HSE06 predicts that a two-dimensional structure of NbWS2Te2 has a density of states within about 0.4 eV of the Fermi energy of 0.407 states/eV per atom.
PBEsol+SOC gives CaLa5S8 (I-4, No. 82) a density of states within about 0.4 eV of the Fermi energy of 0.511 states/eV per atom.
HSE06 gives a neutral V_Te center (next to 1 Au and 3 Ni) in AuNi5Te8 (I-4m2, No. 119) (28-atom host supercell) a density of states within about 0.4 eV of the Fermi energy of 0.425 states/eV per atom.
r²SCAN gives a neutral Ti interstitial in HfTi5AlC3 (R3m) (40-atom cell) a density of states within about 0.4 eV of the Fermi energy of 0.501 states/eV per atom.
TPSS predicts that a Zn_Al center in B2 nickel monoaluminide (12.5% Zn-doped) has a density of states within about 0.4 eV of the Fermi energy of 0.475 states/eV per atom.
LDA predicts that Ti17AlS18 (R3m) has a density of states within about 0.4 eV of the Fermi energy of 0.417 states/eV per atom.
rVV10 gives a neutral Cu_i center in Ge3Sb2SeTe5 (Cm, No. 8) (33-atom host supercell) a density of states within about 0.4 eV of the Fermi energy of 0.383 states/eV per atom.
r2SCAN-L predicts that a Sn_Ta center (site 1 of 2) in TiTaC (R3m, No. 160) (substituted fraction x = 1/8) has a density of states within about 0.4 eV of the Fermi energy of 0.648 states/eV per atom.
r²SCAN gives a neutral Pd_Al center in PdNi3Ga3Al (R3, No. 146) (32-atom host supercell) a density of states within about 0.4 eV of the Fermi energy of 0.436 states/eV per atom.
LAK gives MgZr4N5 (I4/m, No. 87) a density of states within about 0.4 eV of the Fermi energy of 0.215 states/eV per atom.
HISS gives ZrWMoN2 (Cc, No. 9) a density of states within about 0.4 eV of the Fermi energy of 0.234 states/eV per atom.
HSEsol gives a neutral V_Ru center (next to 6 Al, 6 Ru and 2 Ta) in TaRu5Al4 (P-1, No. 2) (30-atom host supercell) a density of states within about 0.4 eV of the Fermi energy of 0.325 states/eV per atom.
HSEsol gives awaruite (Ni3Fe) a density of states within about 0.4 eV of the Fermi energy of 0.277 states/eV per atom, a spin polarization near EF of -17.00 % and a maximum atom-resolved spin moment of 3.515 μB. Measurements on it find an ordered moment of 2.97 μB (for Fe, neutron diffraction).
PBEsol gives a neutral V-on-Mo antisite (next to 8 Mo) in VMo6 (R-3m) (28-atom cell) a density of states within about 0.4 eV of the Fermi energy of 0.556 states/eV per atom.
OFR2 predicts that K substituting for Ba in BaMg2Si2 (I4/mmm) (1 in 5) has a density of states within about 0.4 eV of the Fermi energy of 0.234 states/eV per atom.
r2SCAN+SOC predicts that a Hf_Nb center (site 1 of 2) in ZrNb2WN4 (P3m1, No. 156) (substituted fraction x = 1/8) has a density of states within about 0.4 eV of the Fermi energy of 0.305 states/eV per atom.